{"compound": "Ga3As2Sb", "space_group": "Cm", "method": "DFT (PBE)", "ΔHf [eV atom⁻¹]": -0.26}
{"compound": "Ge2BiSc3Te8", "space_group": "#6", "method": "hybrid DFT (HSE06)", "computed E_gap [eV]": 0.47}
{"compound": "Cu3Pt2Co3", "space_group": "#115", "system": "+2.25% uniaxial strain along [001], other dimensions held", "method": "BLYP", "density of states within about 0.2 eV of the Fermi energy [states/eV per atom]": 1.080, "spin polarisation near the Fermi level [%]": -66.22, "largest on-site spin moment [μB]": 1.759}
{"compound": "rock-salt NaF", "space_group": "Fm-3m", "measured": "volume = 12.49 Å³/atom (341 K, diffraction)", "method": "DFT (PBE)", "atomic volume [Å³/atom]": 12.9}
{"compound": "Hf2SrPbO6", "space_group": "#25", "system": "+0.75% shear strain between [010] and [100]", "method": "DFT (PBE)", "remark": "doubtful", "electron effective mass m* [m0]": 1.07}
{"compound": "FeGa2S4 (iron thiogallate)", "system": "two-dimensional structure", "method": "DFT (PBEsol)", "remark": "not the ground state", "cell parameter a [Å]": 3.603, "nearest-neighbor distance averaged over all atoms [Å]": 2.291, "z_max − z_min of the atomic positions [Å]": 9.106, "minimum distance from S to its nearest neighbors [Å]": 2.234, "first-shell S bond distance (max.) [Å]": 2.427}
{"compound": "Ga2Al3N3As2", "space_group": "#8", "method": "DFT (PBEsol)", "density ρ [g/cm^3]": 4.701, "nearest-neighbor distance averaged over all atoms [Å]": 2.108, "cell parameter a [Å]": 5.414, "cell length b [Å]": 3.165, "unit-cell parameter c [Å]": 17.00, "conventional unit-cell parameter β [°]": 90.28}
{"compound": "Hf2Zr3O10", "space_group": "C2/m", "method": "PBE0@PBE", "computed lowest direct band-gap energy E_dir [eV]": 6.282}